| compound | space group | system | functional | remark | computed band gap Eg [eV] | experiment |
|---|---|---|---|---|---|---|
| TiTaRu2 | P4/mmm | - | MS2 | - | 0.00 | - |
| NiPS3 | C2/m | +2% uniaxial strain along [100] | PBE+D3(BJ) | not the ground state | 0.00 | NiPS3 (C2/m): optical gap 1.8 eV (roughly, the onset of absorption above weak d–d peaks, between 10 and 400 K, by spectroscopic ellipsometry, on a single crystal) |